Computed values

Na3As-type K3As was studied in DFT (PBE), where its cell volume per atom equals 39 Å³ per atom. When it is measured, the volume is 36.99 Å³/atom (diffraction). Within DFT (r2SCAN), C1 Ru2 V2 [P63/mmc, hexagonal] is found to have a mass density of 8.87 g/cm³, an E_coh of 6.03 eV/atom and an electronic DOS g(EF) of 0.68 per eV per atom. Within DFT (r2SCAN), Ge1 Pd3 [I-4, tetragonal] is found to have a cell volume per atom of 15 Å³ per atom. Within r²SCAN+rVV10, Ag1 Li1 Sr1 Te2 [P2/m, monoclinic] is found to have a cell volume per atom of 29 Å³ per atom. Ga3 Pt2 Zn1 [P-4m2, tetragonal] was studied in DFT (r2SCAN), where its formation energy per atom equals -0.6 eV/atom. CrB-type SrSi was studied in derived from the RPA on formation and cohesion (on PBEsol's orbitals), where its E_form(RPA) of the compound, normalized to one Sr atom equals -0.99 eV. B2 Co1 Fe3 [Cmcm, orthorhombic] was studied in DFT (r2SCAN), where its cell volume per atom equals 9 Å³ per atom. Within DFT (r2SCAN), CuTaO3 [C2/m] is found to have a formation energy per atom of -2.3 eV/atom. Rh1 Te1 Tm1 [F-43m, cubic] was studied in DFT (PBE) (remark: 4f moments left out), where its magnetic moment equals 0.0 μB per atom. Within DFT (r2SCAN), Na2 O4 Se1 [Fddd, orthorhombic] is found to have a magnetic moment of 0.0 μB per atom. B1 F4 Na1 [I-42m, tetragonal] was studied in HSE06, on the structure from HSE06, where its ion-clamped dielectric constant from the HSE06 hybrid functional equals 1.70. Within DFT (r2SCAN), TlCdVO4 [Cc] is found to have a cell volume per atom of 18 Å³ per atom. Within DFT (r2SCAN), F6 Li1 Sc1 Sr1 [P-31c, trigonal] is found to have a theoretical min. direct gap of 8.00 eV. C2 Os2 Y1 [P-3m1, trigonal] was studied in DFT (r2SCAN), where its shear modulus G equals 90.6 GPa and its elastic modulus (E) equals 241 GPa. Within hybrid DFT (HSE06), perovskite BaZrS3 is found to have an Eg (HSE06) of 1.82 eV. In the lab, it shows a band gap of 1.78 eV (powder, diffuse reflectance). Within r²SCAN+D4, Y2NI2F [Pccm] is found to have a magnetic moment of 0.0 μB per atom.